Computed values

Crystal; Space group; Method; Result; lab value
NaSnN (sodium tin nitride); No. 186; DFT-PBEsol; average volume per atom 17.3 Å3/atom; volume = 17.44 Å³/atom (220 K, diffraction)
SnZnSe₂ (tin zinc selenide); No. 160; DFT (LDA); calculated bandgap energy 0.55 eV; -
sodium lutetium sulfide; No. 166; PET-OMat-S (machine-learned potential); average volume per atom 22.0 Å3/atom; volume = 21.69 Å³/atom (300 K, diffraction)
W₂MoO₉ (tungsten molybdenum oxide); No. 65; SevenNet-l3i5 (machine-learned potential); average volume per atom 15.6 Å3/atom; -